First-principles data

Within r2SCAN, ThCr2Si2-type As2BaRh2 is found to have a lattice parameter a of 4.052 angstrom and a unit-cell parameter c of 13.04 angstrom. When it is measured, a = 4.053, c = 12.77 Å (tetragonal ThCr2Si2 type, single crystal X-ray diffraction).

I2SSb2Se (Pmc21) was studied in LDA, where its conduction-band effective mass equals 0.30 m_0.

A sheet of BiGaCS (R3m) (2 layers) was studied in PBE+D4 (remark: doubtful), where its valence band maximum below the vacuum level equals 6.23 eV.

Li16Nb2OP8 (R-3) was studied in PBEsol, where its direction-averaged hole mass mh (harmonic mean) equals 1.181 m_0.

Within RPBE, a neutral Na monovacancy (V(Na)) (site 3 of 4) in AuCuNa6O4 (Cmmm) (48-atom simulation cell) is found to have a net μ_spin per cell of 0.996 μ_B and a largest local magnetic moment (spin contribution) of 0.120 μ_B.

Within PBE, Al3As5Ga2 (R3m) is found to have a direction-averaged hole mass mh (harmonic mean) of 0.145 m_0.

Within PBE+D3(BJ), Br substituting for S (next to 3 Mo) in TaMoS4 (P-6m2) (1 in 16) is found to have a substitutional energy of 0.86 eV.

Within rSCAN, a Re dopant on a Mo site (Re(Mo)) in 2H-molybdenum disulfide (1 of 8 replaced) (remark: doubtful: it includes the strain energy of another functional's geometry) is found to have a substitutional energy of 2.06 eV.

Within rev-vdW-DF2, a neutral W vacancy (site 1 of 2) in W3MoSi8 (P2/m) (24-atom cell, from the pure elements) (remark: doubtful: it includes the strain energy of another functional's geometry) is found to have an E_form of 2.94 eV.

A Fe dopant on a Ga site (Fe(Ga)) (site 2 of 2) in AlAs4Ga3 (P-42m) (-1.2% biaxial strain in the (001) plane, 1/12 doping) was studied in WC, where its substitutional energy equals 1.89 eV.

The (110) surface of FeRu (P4/mmm) (5.4 Å film) was studied in PBEsol (remark: doubtful), where its mean nearest-neighbour (NN) spacing equals 2.469 angstrom, its film thickness measured between the outermost atomic centers equals 3.630 angstrom and its minimum interatomic distance equals 2.427 angstrom.

Within PBEsol, a Sb dopant on a Te site (Sb(Te)) in PtSeTe (P3m1) (1 of 9 replaced) is found to have a lattice parameter a of 3.913 angstrom, a unit-cell parameter c of 4.931 angstrom, an average bond length at the dopant site (3 nearest neighbors) of 2.655 angstrom and a relative change in mean atomic volume of -0.181 %.

AlInMgO4(11-20) (R3m) (8.2 Å thick) was studied in PBEsol, where its valence band maximum below the vacuum level equals 5.77 eV.

Within PET-OMat-S (machine-learned potential), AsCd2Cl (R3m) is found to have a heat of formation of -0.46 eV per atom.

AlO6ScY2(11-20) (P-6m2) (7.1 Å thick) was studied in HSEsol, where its calculated Eg (direct) equals 4.615 eV.

The (100) surface of niobium arsenide (NbAs) (I41md) (3.4 Å thick) was studied in HSE06, where its electron affinity χ equals 4.77 eV.